Computed values

According to PBE, a bismuth dopant on a germanium site in GeN4Si2 (space group Cc) (on 1 of 4 sublattice sites) has a calculated widest gap near the Fermi level of 1.430 eV and a calculated gap between filled and empty levels of 0.000 eV.

According to PBEsol, a neutral Cu interstitial in chalcopyrite CuGaS2 (space group I-42d) (32-atom cell, from the pure elements) has a defect formation energy of 2.37 eV.

According to LDA, the (0001) surface of Li5Sn2 (space group R-3m) (13.2 Å film) has a density of states within about 0.2 eV of the Fermi level of 0.508 states/eV per atom.

According to r²SCANh, a neutral vacant chlorine site in hexagonal Cl3La (24 atoms/cell) has a calculated widest gap near the Fermi level of 4.127 eV, a calculated gap between filled and empty levels of 1.237 eV, a net spin moment of the cell of 1 μB and a largest spin moment on one atom of 0.117 μB. In the lab, undoped Cl3La (P63/m) shows a band gap of 7.0 eV.

According to LDA, the (100) facet of epsilon-Cu3Sn (space group Pmmn) (4.3 Å thick layer) (remark: doubtful: it includes the strain energy of another functional's geometry) has a surface energy of 1.54 J/m².

According to PBEsol, a (0001)-oriented film of Rh3Si2 (t ≈ 10 Å, outermost Rh atoms replaced with Ni) has a work function of 4.61 eV.

According to PBEsol, zincblende GeSi has a lattice constant a of 5.540 Å, a density of 3.934 g/cm³, a mean distance to the nearest neighbour of 2.399 Å and a mean distance from Ge to its 4 nearest neighbours of 2.399 Å.

At the PBE level, WGeSi (space group I4mm) (remark: doubtful: it includes the strain energy of another functional's geometry) shows an energy of formation of -0.10 eV per atom.